DFT results

Calculations on 2H-tin disulfide (P-3m1) (-1.5% biaxial strain in (0001), no Poisson relaxation) with GW (G0W0@LDA) yield a theoretical band gap of 2.1 eV. Experimentally, unstrained SnS2 (CdI2 type, berndtite, P-3m1) has a band gap of 2.2 eV.
Calculations on antifluorite sodium telluride with GW (G0W0@PBEsol) yield a theoretical band gap of 3.5 eV.
With WC, we obtain for In2AlN3 (P-3m1) (under uniaxial strain of +2.4% in the [0001] direction) a theoretical band gap of 0.9 eV.
With GW (G0W0@PBE), we obtain for SrS (Fm-3m) (on the lattice of BaS) a theoretical band gap of 4.2 eV. In experiments on unstrained SrS (rock salt, Fm-3m), the band gap is 4.3 eV (indirect).
Calculations on zincblende zinc oxide (under 2 GPa) with PBEsol yield a theoretical band gap of 0.6 eV. Experimentally, ZnO (zinc blende, F-43m) at ambient pressure has a band gap of 3.27 eV.
With PBE, we obtain for HfTaB4 (Pmmm) a theoretical band gap of 0.0 eV.
Calculations on MoRuN (P4/nmm) (on the lattice of TaRuN) with r2SCAN yield a theoretical band gap of 0.0 eV.
Calculations on MgZnSSe (P3m1) (-1.5% equibiaxial strain in (0001)) with PBE0@PBE yield a theoretical band gap of 3.5 eV.
With mBJ, we obtain for YGaN2 (P3m1) (-2.25% biaxial strain in (11-20), no Poisson relaxation) a theoretical band gap of 2.3 eV.
With mBJ, we obtain for wurtzite GaN (P63mc) (+1.5% biaxial strain in the (0001) plane) a theoretical band gap of 3.0 eV. In the lab, unstrained GaN (wurtzite, P63mc) shows a band gap of 3.5 eV (300 K).
Calculations on Zn2STe (P-4m2) (+3% equibiaxial strain in (001)) with PBEsol yield a theoretical band gap of 0.9 eV. Measurements on unstrained ZnS0.5Te0.5 (alloy) find a band gap of 2.36 eV.
With r2SCAN, we obtain for fluorite-type AuGa2 (+1.5% equibiaxial strain in (001)) a theoretical band gap of 0.0 eV. Experimentally, unstrained AuGa2 (CaF2 type, Fm-3m) has a band gap of 0 eV (a metal, no gap).
With LDA, we obtain for Pd2AgSn (P-6m2) a theoretical band gap of 0.0 eV.
With GW (G0W0@PBEsol), we obtain for lithium cyanamide (Li2CN2) (I4/mmm) (under uniaxial strain of +1% in the [001] direction) a theoretical band gap of 6.0 eV.
With PBEsol+SOC, we obtain for BaAlGeH (P3m1) a theoretical band gap of 0.6 eV.
Calculations on cubic niobium carbide (under uniaxial strain of +1.5% in the [001] direction) with LDA yield a theoretical band gap of 0.0 eV. Experimentally, unstrained NbC (Fm-3m) has a band gap of 0 eV (a metal, no gap).
With GW (G0W0@PBE), we obtain for YScAlN3 (P3m1) (-2% equibiaxial strain in (0001)) a theoretical band gap of 0.9 eV.
Calculations on SiGe (P-6m2) (+1.2% equibiaxial strain in (0001)) with r2SCAN yield a theoretical band gap of 0.6 eV. As measured, Si0.5Ge0.5 (alloy, amorphous) has an optical gap of 1.45 eV (film, hydrogenated a-Si,Ge:H, about 50 at.% Ge, glow discharge, Tauc plot).
Calculations on silicon carbide (SiC) (P3m1) (uniaxial ε_[1-100] = +2%, ε⊥ = 0) with GLLB-SC yield a theoretical band gap of 1.2 eV. In the lab, unstrained SiC (4H, P63mc) shows a band gap of 3.3 eV (indirect).
With GW (G0W0@PBE), we obtain for LiF (Fm-3m) (at 5 GPa) a theoretical band gap of 14.2 eV. In the lab, LiF (NaCl structure, Fm-3m) at ambient pressure shows a band gap of 13.6 eV.
Calculations on RuAl2 (P4/mmm) with PBE yield a theoretical band gap of 0.0 eV. In the lab, RuAl2 (Fddd) shows a band gap of 0.3 eV (polycrystal, 95% dense, Arrhenius fit of resistivity above 500 K).
With GW (G0W0@PBE), we obtain for wurtzite GeC (P63mc) (+2% biaxial strain in the (0001) plane, other dimensions held) a theoretical band gap of 2.9 eV.
Calculations on half-Heusler TiNiGe (F-43m) (under 3 GPa) with GW (G0W0@PBE) yield a theoretical band gap of 1.0 eV.
Calculations on rock-salt BaS (Fm-3m) (-1.5% biaxial strain in the (111) plane) with r2SCAN yield a theoretical band gap of 2.5 eV. In the lab, unstrained BaS (Fm-3m) shows a band gap of 3.78 eV.